Simulation summary

We ran AM05 on O$_{6}$Pb$_{2}$TiZr [No. 123] (P4/mmm before relaxation) (remark: doubtful) and found that its mean electron mass is 0.27 m_e.

We ran LDA on CsPbBrCl2 [P4/mmm] (-3% biaxial strain in the (100) plane) and found that its calculated band gap is 0.9 eV. Measurements on unstrained CsPbBrCl2 (alloy, Pnma) find a band gap of 2.88 eV.

When Li2ZnSnSe4 [I-4] (+2% biaxial strain in the (001) plane) is calculated with HSE, the calculated smallest direct gap is 2.389 eV. Experimentally, unstrained Li2ZnSnSe4 (Pc) has a band gap of 2.0 eV (powder, diffuse reflectance).

We ran rev-vdW-DF2 on WSSe [P-6m2] and found that its volume is 19 Å³/atom.

When CdS$_{2}$Zn [No. 156] (+2.4% biaxial strain parallel to (10$\bar{1}$0), zero out-of-plane strain) is calculated with r²SCAN, the hole mass (harmonic mean over directions) is 0.550 m_e, the energy relative to the unstrained cell is 11.31 meV/atom and the mean in-plane stress, positive in tension is 3.423 GPa.

We ran GGA-PBE on BaBr$_{2}$F$_{2}$Mg [No. 8] and found that its calculated band gap is 4.2 eV.

When ScAu2 [I4/mmm] is calculated with LDA, the density of states within about 0.2 eV of the Fermi level is 0.353 states/eV per atom and the mean Fermi velocity is 5.807 10⁵ m/s.

We ran GGA-PBEsol on C$_{2}$InMgMn$_{6}$ [No. 225] (spin-paired calculation) and found that its volume is 11 Å³/atom.

We ran GGA-PBEsol on Co2Pd [P-3m1] (-1.5% uniaxial strain along [0001]) and found that its net moment is 1.3 μB/atom.

When HfN$_{6}$Nb$_{2}$Ti$_{3}$ [No. 123] is calculated with GGA-PBEsol, the density of states within about 0.4 eV of the Fermi level is 0.421 states/eV per atom.

We ran LDA on an atomically thin sheet of Bi$_{2}$Te$_{3}$ and found that its calculated smallest direct gap is 1.349 eV.

We ran GGA-PBEsol on Ca$_{2}$MnO$_{8}$Ti$_{2}$ [No. 12] (+2% biaxial strain parallel to (001)) and found that its volume is 12 Å³/atom.

We ran non-SCC DFTB (tight binding) on quartz (O$_{2}$Si) [No. 154] (+1% biaxial strain parallel to (0001)) and found that its volume is 13 Å³/atom. When unstrained O2Si (P3221) is measured, the volume is 12.55 Å³/atom (diffraction).

When AgMg [No. 221] (keeping the YAg lattice) is calculated with PET-OMat-S (machine-learned potential) (remark: without LO-TO splitting), the top optical phonon is 91 cm-1.

When Li2TaNbS6 [R3] is calculated with GGA-PBEsol, the mean electron mass is 0.84 m_e.

When CdPbTi$_{2}$ [No. 47] (-0.75% biaxial strain parallel to (001)) is calculated with GGA-PBE, the lowest optical phonon at the zone centre (negative if imaginary) is 68.89 cm⁻¹.

When GeSi$_{4}$Sn [No. 44] is calculated with GGA-PBE (remark: doubtful: it includes the strain energy of another functional's geometry), the energy of formation is 0.1 eV/atom.

When O$_{6}$RuSr$_{2}$Ta [No. 123] (+2.25% strain along [110], no Poisson relaxation) is calculated with GGA-PBEsol, the density of states within about 0.2 eV of the Fermi level is 0.272 states/eV per atom, the spin polarisation near the Fermi level is -37.78 %, the largest spin moment on one atom is 0.615 μB, the energy relative to the unstrained cell is 5.733 meV/atom and the uniaxial stress, positive in tension is 6.681 GPa.

We ran GGA-PBE on Li2FeP2Te6 [P312] (remark: doubtful: it includes the strain energy of another functional's geometry) and found that its energy of formation is -0.2 eV/atom.

When NbS$_{4}$Sc [No. 82] is calculated with MACE-MPA-0 (machine-learned potential), the elastic constant C44 is 10.71 GPa, the Poisson's ratio (Hill average) is 0.219, the longitudinal speed of sound in a polycrystal is 3.164 km/s, the transverse speed of sound in a polycrystal is 1.898 km/s and the elastic Debye temperature is 202.3 K.

When ZrMoPtSe6 [R3] is calculated with GGA-PBE, the density of states within about 0.2 eV of the Fermi level is 0.861 states/eV per atom and the largest spin moment on one atom is 0.000 μB.

We ran SevenNet-l3i5 (machine-learned potential) on LaPt$_{5}$ [No. 191] (-3% biaxial strain parallel to (0001)) and found that its volume is 18 Å³/atom. In experiments on unstrained LaPt5 (P6/mmm), the volume is 18.42 Å³/atom (diffraction).

We ran LDA on Ga$_{2}$N$_{5}$Sc$_{2}$Y [No. 44] (keeping the YSc$_{2}$In$_{2}$N$_{5}$ lattice) and found that its lowest optical phonon at the zone centre (negative if imaginary) is -202.4 cm⁻¹.

When La$_{2}$O$_{7}$Ti$_{2}$ [No. 227] (keeping the La$_{2}$Zr$_{2}$O$_{7}$ lattice) is calculated with GGA-PBEsol, the mean electron mass is 0.98 m_e.

We ran HSEsol on Al$_{3}$In$_{2}$N$_{6}$Sc [No. 156] and found that its calculated smallest direct gap is 1.760 eV.

We ran PW91 on Li2CuI3 [P-3m1] and found that its mean electron mass is 0.48 m_e.

We ran r²SCAN on Sr2ZrSnO6 [P4/mmm] (remark: doubtful: it includes the strain energy of another functional's geometry) and found that its energy of formation is -3.1 eV/atom.

We ran GGA-PBEsol on CrCu$_{2}$O$_{4}$ [No. 15] (remark: doubtful: it relaxed to a cell whose proportions differ from the given one's by over 8%) and found that its net moment is 0.0 μB/atom.

When Ba$_{3}$Sn$_{2}$Te$_{7}$ [No. 139] is calculated with PET-MAD-S 1.6 (machine-learned potential), the volume is 38 Å³/atom.

When Au$_{3}$Cu$_{3}$Sn$_{2}$ [No. 187] (+1.6% biaxial strain parallel to (10$\bar{1}$0)) is calculated with PW91, the density of states within about 0.2 eV of the Fermi level is 0.271 states/eV per atom.

When ZrTaGe2 [Pmm2] is calculated with GGA-PBEsol, the longest distance from Zr to its first shell of neighbours is 3.094 Å.

When LuS [No. 216] is calculated with GGA-PBEsol, the volume is 26 Å³/atom. In the lab, LuS (Fm-3m) shows a volume of 19.21 Å³/atom (diffraction).